Calculated properties

* Ag2 As2 Si1 (space group I-42d): vdW-DF3-opt2 (remark: doubtful: it includes the strain energy of another functional's geometry) enthalpy of formation 0.06 eV per atom
* Pb3 S2 Se1 (space group P21/m): PET-MAD-S 1.6 (machine-learned potential) enthalpy of formation -0.70 eV per atom
* Al2SeSTe (space group Cc): DFT-LDA enthalpy of formation -0.84 eV per atom
* Ag2 Ba1 Pd1 (space group R-3m): PET-OMat-S (machine-learned potential) enthalpy of formation -0.26 eV per atom
* Al5 Cd7 Mn2 (space group C2): WC (remark: doubtful: it includes the strain energy of another functional's geometry) enthalpy of formation 0.07 eV per atom
* In1 Mg1 Sc3 (space group Cmcm): vdW-DF-cx (remark: doubtful: it includes the strain energy of another functional's geometry) enthalpy of formation -0.24 eV per atom
* Al2 As2 In6 P3 Sb3 (space group Cm): r2SCAN meta-GGA enthalpy of formation -0.31 eV per atom
* I6 K2 Mn1 (space group Fm-3m): r2SCAN meta-GGA enthalpy of formation -1.14 eV per atom
* CaMgCu (space group P-62m): GGA-PBEsol enthalpy of formation -0.10 eV per atom
* B1 Rh2 (space group Pnma): HSE06 hybrid DFT (remark: doubtful: it includes the strain energy of another functional's geometry) enthalpy of formation -0.32 eV per atom
* As1 Sc1 Y1 (space group P4/nmm): r2SCAN+SOC enthalpy of formation -1.21 eV per atom
* Al1 Ga5 Mn6 (space group Cmmm): HSE06 hybrid DFT (remark: doubtful: it includes the strain energy of another functional's geometry) enthalpy of formation -0.03 eV per atom
* Na5Cl4Br (space group C2/m): r2SCAN meta-GGA enthalpy of formation -2.05 eV per atom
* Cu2 Ge1 Hg1 S2 Se2 (space group Fmm2): GGA-PBEsol enthalpy of formation -0.28 eV per atom
* Mg1 Mn1 Pd6 (space group I4mm): HSE06 hybrid DFT (remark: doubtful: it includes the strain energy of another functional's geometry) enthalpy of formation -0.55 eV per atom
* Hf1 Se8 Sn1 Ta2 (space group P2/m), atomically thin sheet, layer number N = 1: r2SCAN+D3(BJ) enthalpy of formation -0.85 eV per atom
* Ir3 W1 (space group Pm-3m): r2SCAN+rVV10 (remark: doubtful: it includes the strain energy of another functional's geometry) enthalpy of formation -0.29 eV per atom
* BaLaCuS3 (space group Cmcm): GGA-PBEsol enthalpy of formation -1.77 eV per atom
* Mg1 S2 Zn1 (space group Pnma): GGA-PBEsol enthalpy of formation -1.07 eV per atom
* Fe2Co3Pt2 (space group C2/m): DFT-LDA (remark: doubtful: it includes the strain energy of another functional's geometry) enthalpy of formation -0.01 eV per atom
* Pb5 Se2 Te3 (space group I4/mmm): revTPSS (remark: doubtful: it includes the strain energy of another functional's geometry) enthalpy of formation -0.45 eV per atom
* B1 Cl2 O3 Rb1 Zn2 (space group R32): HSE06 hybrid DFT enthalpy of formation -1.98 eV per atom
* Cd1 Hg5 S2 Se2 Te2 (space group C2): GGA-PBEsol (remark: doubtful: it relaxed to a cell whose proportions differ from the given one's by over 8%) enthalpy of formation -0.22 eV per atom
* Br1 H1 I1 Y1 (space group R3m), atomically thin sheet, layer number N = 1: rev-vdW-DF2 enthalpy of formation -1.57 eV per atom
* perovskite YGaO3: MACE-MPA-0+D3(BJ) (machine-learned potential) enthalpy of formation -2.96 eV per atom
* Hf1 Li1 N3 Zr1 (space group C2/m): RPA@r2SCAN enthalpy of formation -1.57 eV per atom
* Ca2V2O7 (space group C2/m): HSE06 hybrid DFT enthalpy of formation -2.89 eV per atom [measured: Ca2V2O7 (P-1): formation enthalpy = -3083 kJ/mol, or -2.905 eV/atom (298 K, Kubaschewski's thermochemical tables)]
* Hf1 Pt4 Sc1 Si2 (space group Amm2): HSE06 hybrid DFT (remark: doubtful: it includes the strain energy of another functional's geometry) enthalpy of formation -1.28 eV per atom
* Au3 La3 Mg2 Sn1 (space group Amm2): HSE06 hybrid DFT (remark: doubtful: it includes the strain energy of another functional's geometry) enthalpy of formation -0.79 eV per atom
* Al2 Ba1 In6 (space group P4/mmm): r2SCAN meta-GGA enthalpy of formation -0.13 eV per atom
* C4 Cu1 N3 (space group Ima2): SevenNet-0+D3(BJ) (machine-learned potential) (remark: doubtful: it relaxed to a cell whose proportions differ from the given one's by over 8%) enthalpy of formation 0.36 eV per atom
* LaScO3 (space group P21/m): r2SCAN+rVV10 enthalpy of formation -3.78 eV per atom